Simulation summary

When the (010) surface of CoNiGeSi (Pmc21) (17.7 Å film) is calculated with AM05, the calculated energy band gap is 0.00 eV. We ran PBE0@PBE on rocksalt CaSe (Fm-3m) and found that its calculated energy band gap is 3.85 eV. Experiment gives CaSe (Fm-3m) a band gap of 3.85 eV (NaCl type, single crystal, 2 K, indirect, X conduction band to Gamma valence band). When a sheet of FeS (P4/nmm) (5 layers) is calculated with PW91 (remark: doubtful), the calculated energy band gap is 0.00 eV. Measurements on bulk FeS (hexagonal troilite, P-62c) find a band gap of 0.04 eV. We ran HSEsol on a (010) slab of GaInAsSb (Pmm2) (thickness t = 11.0 Å) and found that its calculated energy band gap is 0.73 eV. When WNbB2 (Amm2) is calculated with DFT-PBE, the calculated energy band gap is 0.00 eV. When ZrHfSi2O8 (Imm2) is calculated with DFT-PBE, the calculated energy band gap is 3.11 eV. We ran DFT-HSE06 on a two-dimensional (2D) nanosheet of SnGeCr2Te6 and found that its calculated energy band gap is 0.90 eV. When Al8Sb3As3Bi2 (Fmm2) is calculated with HSE06@PBE, the calculated energy band gap is 1.09 eV. We ran PBE+D3(BJ) on SiP2 (Pbam) and found that its calculated energy band gap is 0.61 eV. As measured, SiP2 (Pbam) has an optical gap of 1.89 eV (300 K, optical absorption). We ran HSEsol on Zn4MgO5 (C2/m) and found that its calculated energy band gap is 3.15 eV. When Zn0.8Mg0.2O (alloy, wurtzite, P63mc) is measured, the optical gap is 3.75 eV (film, 300 K, nominal composition, Mg fraction 0.1725 by EDX, Tauc plot of absorption). We ran HSEsol on B1 SrTe and found that its calculated energy band gap is 2.32 eV. In the lab, it shows a smallest direct gap of 3.6 eV (optical spectroscopy). When a sheet of Hf2ZrSe6 (C2/m) (2 layers) is calculated with DFT (LDA), the calculated energy band gap is 0.25 eV. We ran DFT-PBEsol on a (010) slab of Al5NiCo (Cm) (thickness t = 5.6 Å) and found that its calculated energy band gap is 0.00 eV. We ran PBE0@PBE on HfPtS2Se2 (Pm) and found that its calculated energy band gap is 1.76 eV. We ran HSE06@PBE on a (110) slab of rutile SnO2 (thickness t = 10.2 Å) and found that its calculated energy band gap is 2.11 eV. Experimentally, bulk SnO2 (rutile, P42/mnm) has a band gap of 3.8 eV (powder, UV-vis-NIR diffuse reflectance). When the (010) surface of HgZn3S4 (Cm) (7.9 Å film) is calculated with PBEsol+D3(BJ), the calculated energy band gap is 2.19 eV. When the (111) surface of PdAl2 (Fm-3m) (6.9 Å film) is calculated with DFT-PBEsol, the calculated energy band gap is 0.00 eV. When Al2Ga2InAs5 (Cm) is calculated with HSE06@PBE, the calculated energy band gap is 1.19 eV. We ran PBE+D4 on a sheet of hexagonal GaTe (P63/mmc) (2 layers) and found that its calculated energy band gap is 0.81 eV. As measured, GaTe (P63/mmc) has a smallest direct gap of 1.45 eV (film, optical transmission). We ran HSE06@PBE on the (110) surface of chalcopyrite LiInTe2 (I-42d) (11.5 Å film) and found that its calculated energy band gap is 2.36 eV. Experimentally, bulk LiInTe2 (tetragonal, I-42d) has a band gap of 1.5 eV (direct). We ran r2SCAN+rVV10 on GaS (P63mc) and found that its calculated energy band gap is 1.80 eV. Experimentally, GaS (P63/mmc) has a band gap of 2.53 eV. When a two-dimensional (2D) nanosheet of BiSbSe2Te (R3m) (3-layer) is calculated with HSE06@PBE, the calculated energy band gap is 0.85 eV. As measured, bulk BiSbSe2Te (tetradymite solid solution, R-3m) has a band gap of 0.3 eV (77 K, scanning tunneling spectroscopy). We ran DFT-PBE on a (11-20) slab of Al2NP (R3m) (thickness t = 8.6 Å) and found that its calculated energy band gap is 0.67 eV. We ran PW91 on a (111) slab of Ni (thickness t = 6.0 Å) and found that its calculated energy band gap is 0.00 eV. Experiment gives bulk Ni (Fm-3m) a band gap of 0 eV (a metal, no gap). We ran DFT-PBEsol on a (010) slab of NbTaP2 (Pmm2) (thickness t = 5.0 Å) and found that its calculated energy band gap is 0.00 eV. When a (010) slab of marcasite-type RuP2 (Pnnm) (thickness t = 11.7 Å) is calculated with DFT-PBE, the calculated energy band gap is 0.46 eV. In experiments on bulk RuP2 (Pnnm), the optical gap is 1.0 eV (ceramic, 298 K, approximate, sintered, diffuse reflectance). We ran PBE+D3(BJ) on AlB2N3 (Cm) and found that its calculated energy band gap is 1.12 eV. When AlInSc3N5 (Imm2) is calculated with WC, the calculated energy band gap is 0.78 eV. We ran HSE06@PBE on a two-dimensional (2D) nanosheet of Sb2S3 (R-3m) (2-layer) and found that its calculated energy band gap is 0.85 eV. In experiments on bulk Sb2S3 (antimonite, Pnma), the band gap is 1.7 eV. We ran DFT-PBEsol on the (110) surface of MnAu4 (I4/m) (9.1 Å film) and found that its calculated energy band gap is 0.00 eV. We ran HSE06@PBE on a (010) slab of ZnHgBeTe3 (Cm) (thickness t = 6.4 Å) and found that its calculated energy band gap is 2.30 eV. When chalcopyrite GaAgSe2 is calculated with HSE06@PBE, the calculated energy band gap is 1.09 eV. As measured, GaAgSe2 (I-42d) has a band gap of 1.8 eV (chalcopyrite, 298 K, direct).